Computed values

Formula; Space group; experimental value; Functional; Result
HfMnP; Pnma; saturation moment per atom 0.6667 μB (orthorhombic TiNiSi-type, 2 K, magnetometry); DFT (PBE); "highest magnetic moment on any atom 1.89 μB; magnetisation μ_0M 0.52 T; Fermi-level spin polarization magnitude 14 %; FM stabilisation energy against the most favourable competing order 26 meV per magnetic atom"
KFeO3; I4132; -; r²SCAN+U; mean atomic volume 12 Å3/atom